Formula, Symmetry, Case, Theory, Theoretical band gap [eV], observed
Sn4S5Se3, "P3m1, No. 156", "sheet, layer number N = 1", LDA, 0.9, "bulk SnS1.25Se0.75 (alloy, P-3m1): optical gap 1.71 eV (300 K, piezoreflectance)"
InGaAl6P6As2, Cm, -, r2SCAN, 1.7, -
pyrite-type FeSe2, -, -, revPBE, 0.0, FeSe2 (Pnnm): band gap 0.9 eV
CdMgHg2STe3, "Pm, No. 6", -, optB88-vdW, 0.2, -
ZnCd3Te4, "P-43m, No. 215", -, B3LYP, 1.8, -
HfZrS2Se2, "Cm, No. 8", "sheet, 3-layer stack", LDA, 0.4, -
In2S3, R-3c, "(0001) surface, 8.9 Å film", PBE, 1.8, "bulk In2S3 (β, I41/amd): band gap 2.0 eV"
Cd2AsBr, P3m1, "(11-20) surface, 4.4 Å film", HSE06, 2.7, -